r²SCAN run on NaTl2BiF6 in C2/c, No. 15 finished: K0 = 31 GPa
r²SCAN run on Ti5SiSb2 in I4/mcm, No. 140 finished: net spin moment = 0.0 μB/atom
a learned potential, on a structure that the potential relaxed and DFT didn't run on LaMo2Be2B4 in Immm, No. 71 finished: equilibrium volume V0 from ML force field relaxation only (no DFT relaxation) = 11.36 A^3/atom, energy of formation ΔEf from a machine-learned interatomic potential at the geometry optimized with that potential rather than DFT = -0.392 eV atom⁻¹, machine-learned force field energy above the hull of competing phases (MLFF-optimised geometry, not optimised by DFT) = 78 meV/atom
r²SCAN run on Y2MoRu3 in R-3m, No. 166 finished: G = 47 GPa, Young's modulus of elasticity = 130 GPa
r2SCAN+U run on BaLaNiNbO6 in P21/m finished: volume = 13 A^3/atom
r2SCAN, from the optical spectrum run on Ti2Nb2W3Si4N13 in P3m1, No. 156 finished: conduction-electron plasma energy = 3.59 eV
Boltzmann equation in r2SCAN run on Ag2MgGeTe4 in Pmn21, No. 31, temperature: 300 finished: BTE-calculated mean phonon thermal conductivity κph at 300 K using the r²SCAN functional = 0.88 W/m·K, lattice thermal conductivity along the least conductive direction at 300 K (BTE, r2SCAN) = 0.76 W/m·K, max/min LTC anisotropy at 300 K (DFT-r2SCAN + BTE) = 1.33, r2SCAN Boltzmann-equation mean phonon linewidth relative to frequency at 300 K = 4.04 %, relative coherence contribution to the lattice thermal conductivity at 300 K (BTE, r2SCAN) = 10.97 %
r²SCAN run on thorium monoselenide in Fm-3m, No. 225 finished: volume = 26 A^3/atom; vs experiment: volume = 25.19 Å³/atom (diffraction)
HSE06 run on NaBiTeSe in F-43m, No. 216 finished: calculated minimum direct band gap = 2.02 eV
the bands' velocities (r2SCAN, with PBEsol's spin-orbit correction) run on HfTa2N in P4/nmm, No. 129 finished: Drude plasma frequency from r2SCAN, SOC-corrected where applicable = 4.42 eV
r²SCAN run on scandium trialuminide in I4/mmm, No. 139 finished: K0 = 91 GPa; vs experiment: ScAl3 (L12 ordered cubic, Pm-3m): bulk modulus = 91.5 GPa (298 K)
r2SCAN+rVV10 run on Ga8Bi3Sb5 in P-4, No. 81 finished: crystal density = 6.30 g/cm³, cohesive energy = 2.99 eV atom⁻¹, density of states at the Fermi energy = 0.003 per eV per atom
r2SCAN+rVV10 run on ZnGa2SiSb4 in I-4 finished: E_form = -0.1 eV atom⁻¹
r2SCAN+rVV10 run on SiSF8 in P-4, (111) surface finished: E_surf = 0.1 J/m²
r2SCAN+rVV10 run on SrY2Te3 in Immm finished: E_form = -1.7 eV atom⁻¹
the Bethe-Salpeter equation (on r2SCAN's bands) run on KNaSi2O5 in P21/c, No. 14 finished: S1 exciton binding energy (BSE) = 1.061 eV, exciton singlet–triplet splitting = 181.5 meV, oscillator strength f of the lowest-energy bright exciton, maximized over light polarization = 1.2 per nm³, total oscillator strength of the first bright excitonic transition = 0.39 per nm³, splitting between the lowest singlet and the first non-dark singlet = 0.000 meV, splitting between the lowest singlet and the lowest bright exciton = 0.000 meV
r2SCAN, from the optical spectrum run on Tm26S33 in Cm, No. 8, wavelength: 633, thickness: 10 finished: conduction-electron plasma energy = 2.45 eV
r²SCAN run on GdFeNi in Imma, No. 74 finished: net spin moment = 1.6 μB/atom
r²SCAN run on ZnGa3Al2As6 in P-4m2, No. 115 finished: K0 = 71 GPa
r²SCAN run on BaYb3O4 in R-3m, No. 166 (remark: the magnetic order is undecided) finished: largest atom-resolved magnetic moment = 0.21 μB, saturation magnetic polarisation Js = 0.00 T, absolute value of the spin polarization at EF = 0.00 %, E(lowest non-FM order) − E(FM) = -1 meV per magnetic atom
r²SCAN run on Ag2CdTiTe4 in I-42m, No. 121 finished: net spin moment = 0.0 μB/atom
PBEsol run on Sc3As2S in Immm, (001) surface finished: E_surf = 0.7 J/m²
r²SCAN run on LaInN2 in R-3m, No. 166 finished: net spin moment = 0.0 μB/atom
G₀W₀@PBEsol run on Fe2CoGa in F-43m, No. 216 finished: electron lifetime at 2 eV (G0W0 on PBEsol) = 3.4 fs, electron inelastic mean free path at 2 eV (G0W0 on top of PBEsol) = 2.1 nm, electron inelastic mean free path at 5 eV (G0W0 on top of PBEsol) = 1.1 nm, quasihole lifetime at 2 eV from one-shot GW on top of PBEsol = 2.4 fs, hole inelastic mean free path at 2 eV (G0W0 on top of PBEsol) = 0.4 nm, PBEsol-based G₀W₀ electron inelastic mean free path ratio (majority over minority spin) at 2 eV = 6.2